Computed values

Q: What does HSE06@PBE give for Ta2O5 (Pmmn)?
A: The computed bandgap energy is 4.0 eV.
As measured, Ta2O5 (phase not stated) has a band gap of 4.2 eV (300 K).

Task: estimate the GW (G₀W₀@PBE) result for ordered In0.25Al0.75As (#215) (+1.5% uniaxial strain along [001]).
Answer: computed bandgap energy 1.8 eV

Q: What does HSE06@PBE give for Ca2SiO4 (P-3m1)?
A: The computed bandgap energy is 6.0 eV.

Task: estimate the optB86b-vdW result for AgZn (#221) (on the lattice of MnZn).
Answer: computed bandgap energy 0.0 eV
As measured, unstrained AgZn (phase not stated) has a band gap of 0 eV (metallic, no gap).

Task: estimate the GGA-PBEsol result for Li6CoAs2 (#189).
Answer: computed bandgap energy 0.0 eV

Task: estimate the PBE0@PBE result for InGaAlP3 (Imm2).
Answer: computed bandgap energy 2.8 eV

Task: estimate the LDA result for Sn2PtS5Se (P3m1) (+0.5% uniaxial strain along [0001]).
Answer: computed bandgap energy 0.4 eV

Q: What does GGA-PBE give for TaTi2C3 (#71)?
A: The computed bandgap energy is 0.0 eV.

Q: What does WC give for a sheet of SnZnSSe?
A: The computed bandgap energy is 0.2 eV.

Q: What does GGA-PBE give for a sheet of NbWSe3S (+3.2% biaxial strain in its plane)?
A: The computed bandgap energy is 0.0 eV.

Q: What does r2SCAN+rVV10 give for SrPbTi2O6 (#121) (on the lattice of SrPbSn2O6)?
A: The computed bandgap energy is 2.0 eV.
Measurements on Pb0.5Sr0.5TiO3 (alloy) find an optical gap of 3.55 eV (film).

Task: estimate the GGA-PBE result for CuS (P42/mmc) (at 20 GPa).
Answer: computed bandgap energy 0.0 eV

Task: estimate the HSE result for GeSi2O6 (#21).
Answer: computed bandgap energy 6.6 eV

Q: What does GGA-PBE give for CoNi2Cu3 (#47)?
A: The computed bandgap energy is 0.0 eV.

Q: What does AM05 give for 211 MAX phase Nb2CAl?
A: The computed bandgap energy is 0.0 eV.
As measured, it has a band gap of 0 eV (a metal, no gap).

Q: What does HSE06@PBE give for NaZnHBr2 (#47)?
A: The computed bandgap energy is 2.7 eV.

Task: estimate the GGA-PBEsol result for Pb3SnNb2O9 (#123) (on the lattice of Pb3SnTi2O9).
Answer: computed bandgap energy 0.0 eV

Task: estimate the GLLB-SC result for MgZnO2 (Cm) (+1.5% uniaxial strain along [100]).
Answer: computed bandgap energy 4.1 eV
Experimentally, MgZnO2 (alloy, P63mc) has a band gap of 4.5 eV (film).

Task: estimate the LDA (VWN) result for TaReS3Te (P3m1).
Answer: computed bandgap energy 0.0 eV

Task: estimate the rev-vdW-DF2 result for ScBN2 (#25).
Answer: computed bandgap energy 0.4 eV

Q: What does HSE06@PBE give for SnSiO4 (C2) (+1% uniaxial strain along [100])?
A: The computed bandgap energy is 4.7 eV.

Q: What does HSE06@PBE give for HfSnO4 (#13)?
A: The computed bandgap energy is 5.2 eV.

Task: estimate the GGA-PBEsol result for LiZn2 (#194).
Answer: computed bandgap energy 0.0 eV

Task: estimate the GGA-PBE result for SnGeCS (R3m) (at 4 GPa).
Answer: computed bandgap energy 0.0 eV

Q: What does r²SCAN give for LaYNi2S6 (P4/mmm)?
A: The computed bandgap energy is 0.0 eV.

Task: estimate the GGA-PBE result for a free-standing 2D crystal of MoSSe.
Answer: computed bandgap energy 1.7 eV

Q: What does LDA give for MnFeCoNi5 (#123) (on the lattice of MnFePtNi5)?
A: The computed bandgap energy is 0.0 eV.

Q: What does HSE give for BiRuO3 (#99)?
A: The computed bandgap energy is 0.0 eV.

Q: What does HSE06@PBE give for Ga3AlO6 (Cm) (-0.8% biaxial strain in the (100) plane)?
A: The computed bandgap energy is 4.3 eV.
Experimentally, Al0.5Ga1.5O3 (alloy, monoclinic beta, C2/m) has a band gap of 5.15 eV (film, XPS energy loss onset).

Task: estimate the TPSS result for Ag3In3Sn2 (Pmm2) (at 4 GPa).
Answer: computed bandgap energy 0.0 eV

Q: What does PBE+D3(BJ) give for ordered HgS0.5Se0.5 (#156) (+2.4% biaxial strain in the (0001) plane, other dimensions held)?
A: The computed bandgap energy is 0.0 eV.

Q: What does HSE06@PBE give for ordered Ge0.5Si0.5AsCl (#5)?
A: The computed bandgap energy is 1.5 eV.